According to r2SCAN+rVV10, a (001)-oriented surface of sodium scandium selenide NaScSe (P4/nmm) has a work function Φ of 3.33 eV.

According to DFT (r2SCAN), the (211) surface of ThIrSb3 (Pbcm) has a work function Φ of 4.07 eV.

At the DFT (r2SCAN) level, a (010)-oriented surface of tantalum tungsten boride Ta3W2B (Cmcm) shows a work function Φ of 4.02 eV.

At the DFT (r2SCAN) level, a (110)-oriented surface of hafnium tungsten nitride HfW2N4 (Pnnm) shows a work function Φ of 4.53 eV.

According to DFT (r2SCAN), YB2C2(112) surface (I4/mcm) has a work function Φ of 3.52 eV.

At the DFT (r2SCAN) level, a (001)-oriented surface of osmium gallium aluminum germanide Os3GaAlGe3 (P-4) shows a work function Φ of 4.56 eV.

At the DFT (r2SCAN) level, a (11-22)-oriented surface of MoSi2 (moly disilicide) (P6222) shows a work function Φ of 4.47 eV. Experiment gives MoSi2 (I4/mmm) a work function of 4.73 eV.

According to DFT (r2SCAN), BeMgSi2C3(10-10) surface (P63/mmc) has a work function Φ of 3.85 eV.

According to DFT (r2SCAN), the (10-17) surface of NaZrSe2 (R-3m) has a work function Φ of 2.82 eV.

At the DFT-PBEsol level, a (110)-oriented surface of Hf-Ti-Nb-Tc compound HfTiNb3Tc (P4mm) shows a work function Φ of 4.50 eV.

At the DFT (r2SCAN) level, a (11-20)-oriented surface of iridium boride Ir3B2 (R-3c) shows a work function Φ of 5.14 eV.

At the DFT (r2SCAN) level, the (221) surface of rutile PtO2 (P42/mnm) shows a work function Φ of 6.48 eV.

At the DFT (r2SCAN) level, ThLa4Po5(001) surface (I4/m) shows a work function Φ of 2.61 eV.

At the DFT (r2SCAN) level, a (116)-oriented surface of Pd-Pt-Zn compound Pd3PtZn4 (I4/mmm) shows a work function Φ of 4.57 eV.

According to r2SCAN+D4, a (0001)-oriented surface of platinum telluride Pt5Te6 (R-3m) has a work function Φ of 4.72 eV.

According to DFT (r2SCAN), a (211)-oriented surface of niobium tin germanide Nb12SnGe3 (Fm-3) has a work function Φ of 3.84 eV.

According to DFT (r2SCAN), a (01-12)-oriented surface of Ir-Sn compound Ir2Sn3 (P-3m1) has a work function Φ of 4.67 eV.

At the DFT (r2SCAN) level, a (221)-oriented surface of zirconium nitride Zr8N7 (C2/m) shows a work function Φ of 2.45 eV.

At the DFT (r2SCAN) level, a (111)-oriented surface of strontium tantalum vanadium oxide Sr4Ta3VO12 (C2/m) shows a work function Φ of 1.81 eV.

At the DFT (r2SCAN) level, TcMo4GeB2(001) surface (I4/mcm) shows a work function Φ of 4.54 eV.

At the DFT (r2SCAN) level, a (112)-oriented surface of Nb5Si3 (pentaniobium trisilicide) (I4/mcm) shows a work function Φ of 3.66 eV.

According to r2SCAN+rVV10, a (013)-oriented surface of Pd-Pt compound Pd2Pt (Immm) has a work function Φ of 5.50 eV.

At the DFT (r2SCAN) level, a (10-11)-oriented surface of Ca-Cu-Zn compound Ca2Cu3Zn14 (R-3m) shows a work function Φ of 3.80 eV.

At the DFT (r2SCAN) level, the (100) surface of LuYCo4 (F-43m) shows a work function Φ of 3.33 eV.

At the DFT (r2SCAN) level, the (001) surface of WNiB2 (Pnma) (no spin) shows a work function Φ of 5.05 eV.

According to r2SCAN+D4, a (0001)-oriented surface of moncheite (platinum ditelluride) has a work function Φ of 4.44 eV. When PtTe2 (1T, P-3m1) is measured, the work function is 4.65 eV (single crystal, (001) face, ultraviolet photoelectron spectroscopy).

At the DFT (r2SCAN) level, a (211)-oriented surface of W-Tc compound W3Tc (Fm-3m) shows a work function Φ of 4.35 eV.

At the DFT (r2SCAN) level, a (101)-oriented surface of scandium titanium nitride Sc10Ti4N15 (C2/m) shows a work function Φ of 2.90 eV.

According to DFT (r2SCAN), a (20-21)-oriented surface of Rh-Pb-Sn compound Rh3PbSn2 (P-62m) has a work function Φ of 4.51 eV.

According to DFT (r2SCAN), Zn4Rb3As4I(001) surface (P4/mmm) has a work function Φ of 6.15 eV.

According to DFT (r2SCAN), rutile chromium(IV) oxide(301) surface (P42/mnm) has a work function Φ of 6.68 eV.

At the DFT (r2SCAN) level, a (21-30)-oriented surface of zirconium aluminum carbide Zr5Al3C (P63/mcm) shows a work function Φ of 4.44 eV.